DFT results

r2SCAN+rVV10 gives RbNa2Ag3Sb2 (R-3m) a mean atomic volume of 27.3 Å^3/atom.
r2SCAN+rVV10 gives Tl2CdO2Cl4 (Cm) a mean atomic volume of 21.6 Å^3/atom.
r2SCAN meta-GGA gives Hf2PbB (P63/mmc) a mean atomic volume of 19.2 Å^3/atom.
r2SCAN meta-GGA predicts that copper(I) telluride (P-3m1) has a mean atomic volume of 17.8 Å^3/atom.
DFT (PBE) predicts that ZrNb4AlSn2 (I4/mcm) has a mean atomic volume of 19.2 Å^3/atom.
r2SCAN meta-GGA gives SmRh2Si2 (I4/mmm) a mean atomic volume of 16.6 Å^3/atom.
DFT (PBEsol) predicts that Ba2Pd2H (Amm2) has a mean atomic volume of 22.9 Å^3/atom.
r2SCAN meta-GGA predicts that actinium oxyfluoride (F-43m) has a mean atomic volume of 17.6 Å^3/atom.
r2SCAN+rVV10 gives CsTl3Cl4 (I4mm) a mean atomic volume of 29.6 Å^3/atom.
r2SCAN meta-GGA gives PdAuSn2 (Pnnm) a mean atomic volume of 21.4 Å^3/atom.
r2SCAN meta-GGA gives olivine-type LiCdPO4 a mean atomic volume of 11.6 Å^3/atom. Experimentally, LiCdPO4 (Pna21) has a volume of 11.54 Å³/atom (diffraction).
PBE0 predicts that Sc3AlO6 (R-3) has a mean atomic volume of 10.9 Å^3/atom.